Calculated properties

r2SCAN+rVV10 predicts that SbAsSe$_3$ [P2$_1$/c] has a bulk modulus of 20 GPa.
r2SCAN+rVV10 predicts that ZnIn$_2$SnP$_4$ [I$\bar{4}$] has a formation energy of -0.31 eV per atom.
r2SCAN meta-GGA predicts that Fe4CeSb12 [No. 204] has a volume of 22.4 Å³ per atom.
r2SCAN meta-GGA gives orthorhombic Sr$_2$Si [Pnma] a formation energy of -0.46 eV per atom. In the lab, it shows a formation enthalpy of -119.1 kJ/mol (powder, 298 K, Knudsen effusion mass spectrometry and weight loss).
GGA-PBEsol gives Ti$_3$Zn$_2$N [P4$_1$32] a volume of 12.9 Å³ per atom.
r2SCAN meta-GGA predicts that NdFeAl$_4$ [Pmma] (NSP calculation) has a shear modulus of 67.8 GPa and a Young's modulus of 165 GPa.
r2SCAN meta-GGA gives LiTiCoSn [F$\bar{4}$3m] a shear modulus of 77.1 GPa and a Young's modulus of 194 GPa.
r2SCAN meta-GGA predicts that skutterudite-type NiSb$_3$ has a bulk modulus of 80 GPa.
r2SCAN meta-GGA predicts that half-Heusler ScPtSb(110) has a work function of 3.90 eV.
r2SCAN meta-GGA predicts that SrIn$_2$O$_4$(100) [Pnma] has an ionization energy of 3.81 eV.
r2SCAN meta-GGA predicts that Sr2NiWO6 [I4/m] has a bulk modulus of 155 GPa.
G0W0@r2SCAN predicts that LuBi(BO$_3$)$_2$ [R$\bar{3}$] has a least direct gap by G0W0 from r2SCAN of 6.09 eV and an excess of the least direct gap over the band gap by G0W0 from r2SCAN of 0.17 eV.